First-principles data

[PBEsol] Cd3HgZn3Te7 (space group R3m): lowest optical phonon at the zone centre (negative if imaginary) = 16.26 cm⁻¹
[HISS+SOC] Ag₂Zn₂In₂TeSe₅ (space group P1, triclinic): theoretical band gap = 1.31 eV
[MS-B86bl] Si₂Ge₃C (space group Imm2, orthorhombic), -0.5% biaxial strain in the (001) plane: theoretical band gap = 0.00 eV
[PET-OMAD-S (machine-learned potential)] LuScIn₄S₈ (space group C2/m, monoclinic), -1% biaxial strain in the (010) plane: lowest optical phonon at the zone centre (negative if imaginary) = 40.62 cm⁻¹
[LDA] Ta₂O₅ (tantalum pentoxide) (space group Cmmm, orthorhombic), at 6 GPa: theoretical smallest direct gap = 2.749 eV; vs experiment: Ta2O5 (Amm2) at ambient pressure: band gap 4.0 eV (powder, diffuse reflectance)
[PBEsol] V5Mg (space group Cmmm), on the lattice of V5Al: lowest optical phonon at the zone centre (negative if imaginary) = 138.5 cm⁻¹
[LDA] Sc₃As₂ (space group R-3m, rhombohedral): density of states within about 0.2 eV of the Fermi level = 0.885 states/eV per atom
[HSE06+D3] Zn₂SeCl₂ (space group P-3m1, trigonal), on the lattice of Zn2SCl2: theoretical band gap = 1.37 eV
[TPSS] Na2SnAs2 (space group P-3m1): density of states within about 0.2 eV of the Fermi level = 0.371 states/eV per atom
[HISS+SOC] HfZrCo2Zn (space group C2): theoretical band gap = 0.00 eV
[PET-OMat-S (machine-learned potential)] ErCoCu (space group Imma, orthorhombic): formation energy = -0.21 eV/atom
[SG4] Lu₂CuAl₃ (space group P3m1, trigonal), on the lattice of Y2CuAl3: density of states within about 0.2 eV of the Fermi level = 0.417 states/eV per atom
[PBEsol] Y₄RuAg₃ (space group P4/mmm, tetragonal): lowest optical phonon at the zone centre (negative if imaginary) = 47.88 cm⁻¹, resistivity from phonons at 300 K (in the basal plane) = 23.20 μΩ cm, resistivity from phonons at 300 K (along c) = 19.27 μΩ cm, electron-phonon coupling constant λ = 0.342, electrons' mean free path at 300 K = 6.455 nm
[HSEsol+SOC] ScAl2 (space group P63/mmc): theoretical band gap = 0.00 eV; vs experiment: ScAl2 (C15 (Cu2Mg type), Fd-3m): band gap 0 eV (a metal, no gap)
[HSE06] Zr2AgAl (space group P4/mmm), +1.5% uniaxial strain along [110]: volume = 19.5 Å³/atom
[vdW-DF2] Cu2Bi2O2SSe (space group P4mm): lowest optical phonon at the zone centre (negative if imaginary) = -57.05 cm⁻¹